## Bi1 Ga1 Ni2 (Pmc2$_1$, orthorhombic), -1.2% [001] uniaxial strain
DFT (PBEsol) results
distance from Bi to its farthest first-shell neighbor: 2.671 Å
mean transverse strain ε$_{trans}$: 0.498 %

## Mo3 Nb1 S4 Se4 (Pm, monoclinic)
r2SCAN meta-GGA results
remark: doubtful: it includes the strain energy of another functional's geometry
formation enthalpy: -0.89 eV atom⁻¹

## LiCuClBr (P3m1)
DFT (PBEsol) results
remark: without LO-TO splitting
maximum zone-center phonon frequency (no LO-TO splitting): 374 cm-1

## CdHgZn2S4 (Cm), -3.6% biaxial strain in the (010) plane
PET-OMat-S+D3(BJ) (machine-learned potential) results
ΔE vs. the undeformed cell: 16.85 meV atom⁻¹
mean in-plane stress σ$_∥$ (positive = tensile): -3.042 GPa

## Sr2PbO4-type Cd$_2$SnO$_4$
DFT (PBE) results
shear modulus (VRH average): 43.13 GPa
Hill Young's modulus E$_H$: 116.7 GPa
VRH Poisson's ratio: 0.353
polycrystalline longitudinal sound velocity: 5.109 km/s
transverse wave speed c$_T$ in a polycrystalline solid: 2.437 km/s

## Ba1 Hf1 Nb1 O6 Sr1 (Pmmm, orthorhombic)
DFT (PBE) results
V/N: 14.1 Å3/atom

## rock-salt YSb (Fm-3m)
MACE-MPA-0 (machine-learned potential) results
shear modulus (VRH average): 35.42 GPa
Hill Young's modulus E$_H$: 88.38 GPa
elastic modulus C$_{11}$: 138.9 GPa
elastic modulus C$_{12}$: 18.10 GPa
elastic modulus C$_{44}$: 24.39 GPa
VRH Poisson's ratio: 0.248

## Fe1 Hf1 Sc2 (P4/mmm, tetragonal), cell parameters taken from HfTi$_2$Fe
WC results
calculated bandgap: 0.00 eV

## Al2 Te3 (Cc, monoclinic)
GW (G0W0 from PBE) results
calculated bandgap: 2.03 eV
experiment: Al2 Te3 (phase not stated): band gap 2.4 eV

## CdHgSe2 (P-4m2)
DFT-LDA results
bulk modulus B: 58 GPa

## ordered Ga$_{1.5}$Al$_{1.5}$Sb$_{1.5}$As$_{0.5}$Bi (Cm, monoclinic), under 1.5 GPa
DFT (PBE) results
distance from Al to its farthest first-shell neighbor: 2.745 Å
volumetric change: -3.186 %

## O2 Sn1 (C222$_1$, orthorhombic)
PET-OMat-S (machine-learned potential) results
V/N: 23.2 Å3/atom
experiment: O2 Sn1 (P42/mnm): volume 11.91 Å³/atom (diffraction)